DFT results

tungsten(IV) selenide (space group P-6m2), at 1.5 GPa by r²SCAN+rVV10 => ΔV/V_0 -3.370 %
ordered Zr0.5Ti0.5PdSi (space group P-4m2), P-4m2 order with 67% unlike pairs by PBEsol => average volume per atom 17.9 Å3/atom
Ir2Ni (space group P-3m1), +1.5% biaxial strain in the (11-20) plane by r²SCAN => density of states within about 0.2 eV of the Fermi energy 1.226 states/eV per atom, mean carrier speed at the Fermi energy 4.117 10⁵ m/s, strain-induced change in total energy 11.78 meV per atom, average in-plane normal stress (+ tensile, − compressive) 9.220 GPa
CuSn2Sb3 (space group Cc), at 4 GPa by PBEsol => density of states within about 0.4 eV of the Fermi energy 0.158 states/eV per atom
TlGeSbBr6 (space group P312) by r²SCAN => enthalpy of formation -0.82 eV per atom
PbIn2SnO6 (space group R-3), at 6 GPa by TM (remark: doubtful) => harmonic average of the effective mass of holes over crystal directions 1.472 m₀
ordered Si0.125Ge0.875 (space group P-4m2) by MGGAC => theoretical lowest direct bandgap 1.271 eV
LaAg3AuSi2 (space group Amm2) by PBEsol => enthalpy of formation -0.43 eV per atom
Hf3VO8 (space group R-3m) by r²SCAN => magnetization M 0.08 μ_B/atom
Ba2SrScTi2O9 (space group P-3m1) by MACE-MPA-0 (machine-learned potential) => c44 74.60 GPa, Poisson's ratio ν_H in the Hill approximation 0.273, v_L (polycrystal) 6.800 km s⁻¹, polycrystalline transverse sound velocity 3.798 km s⁻¹, θ_D from elastic constants 530.0 K
cubic perovskite TlNiF3 (space group Pm-3m), +2% biaxial strain in the (110) plane by HSE06 => maximum spin magnetic moment on a single atom 1.804 μB, strain-induced change in total energy 4.659 meV per atom, average in-plane normal stress (+ tensile, − compressive) 2.602 GPa
TaNbO5 (space group Pm), +1.6% biaxial strain in the (001) plane by r²SCAN => average volume per atom 14.1 Å3/atom
In5SnSb2AsTe (space group P1) by TM (remark: doubtful: it includes the strain energy of another functional's geometry) => enthalpy of formation -0.05 eV per atom
Cr3Zn3O8 (space group R-3m), spins up-up-down by LDA => maximum spin magnetic moment on a single atom 2.079 μB
Cs2CdSnTeSe3 (space group P21) by PBEsol => harmonic average of the effective mass of holes over crystal directions 0.626 m₀, total energy with respect to the Cm-ordered phase -2.293 meV per atom
Ga2Al4AsBi5 (space group P3m1), on the lattice of Ga2Al4AsSb5 by PET-OMAD-S (machine-learned potential) => c44 16.66 GPa, Poisson's ratio ν_H in the Hill approximation 0.364, v_L (polycrystal) 3.573 km s⁻¹, polycrystalline transverse sound velocity 1.650 km s⁻¹, θ_D from elastic constants 182.6 K
Ir7Sn (space group Fm-3m), +2.4% uniaxial strain along [110] by WC => density of states within about 0.2 eV of the Fermi energy 0.842 states/eV per atom
Mg2Pb2Zn3S7 (space group Cm), on the lattice of Mg2Cd2Zn3S7 by r²SCAN => mean NN distance 2.389 Å, average Pb-site bond length (4 nearest neighbors) 2.853 Å
ordered YAgSe0.75S0.25Te (space group Pm), +3.6% shear strain between [001] and [010] by PBEsol => harmonic average of the effective mass of holes over crystal directions 0.584 m₀, strain-induced change in total energy 1.964 meV per atom, σ_shear 0.651 GPa
Co3Pt2 (space group P-3m1), -0.75% biaxial strain in the (0001) plane by SOGGA11 => density of states within about 0.2 eV of the Fermi energy 1.036 states/eV per atom, degree of spin polarisation around E_F -39.08 %, maximum spin magnetic moment on a single atom 1.854 μB, strain-induced change in total energy 2.455 meV per atom, average in-plane normal stress (+ tensile, − compressive) -3.733 GPa
Co3RuAg6Cu6 (space group Pm), +0.5% uniaxial strain along [100] by r²SCAN => density of states within about 0.4 eV of the Fermi energy 0.482 states/eV per atom, degree of spin polarisation around E_F -29.87 %, maximum spin magnetic moment on a single atom 2.056 μB
PbGe6S2Se5 (space group C2/m) by PET-MAD-S 1.6 (machine-learned potential) (remark: without LO-TO splitting) => highest phonon wavenumber at q = 0 (without LO–TO splitting) 264 cm-1
NiWSe4 (space group P2/c), -0.75% uniaxial strain along [100] by HSE06 => density of states within about 0.4 eV of the Fermi energy 0.470 states/eV per atom
Mn4Fe3Pd (space group Fmmm) by PBEsol => density of states within about 0.2 eV of the Fermi energy 1.472 states/eV per atom, degree of spin polarisation around E_F 40.16 %, maximum spin magnetic moment on a single atom 2.438 μB
Sc3As2Se (space group P-3m1), +0.5% uniaxial strain along [11-20] by PBEsol => density of states within about 0.2 eV of the Fermi energy 0.285 states/eV per atom, strain-induced change in total energy 0.168 meV per atom, uniaxial stress σ (positive in tension) 0.647 GPa
BaMgCu5P2 (space group P4/mmm), on the lattice of BaMgNi5P2 by PBEsol => mean NN distance 2.434 Å, average Cu-site bond length (first coordination sphere) 2.508 Å
C7H8N4Te (space group P2_1), -1% biaxial strain in the (010) plane by HSE06+D3 => average volume per atom 11.1 Å3/atom
Y4Sb3Se (space group Pmm2) by PET-OMat-S (machine-learned potential) => enthalpy of formation -1.26 eV per atom
InCu2Sb (space group P4/mmm) by PBEsol (remark: without LO-TO splitting) => highest phonon wavenumber at q = 0 (without LO–TO splitting) 177 cm-1
Co2CrGaO6 (space group R3) by vdW-DF-C09 => magnetization M 0.30 μ_B/atom
alpha-WSnO4 by r²SCAN+rVV10 (remark: doubtful) => harmonic average of the effective mass of holes over crystal directions 2.212 m₀
C6H5ClN2 (space group P-1) by r²SCAN+D4 => average volume per atom 11.4 Å3/atom [lab value: volume 12.61 Å³/atom (123 K, diffraction)]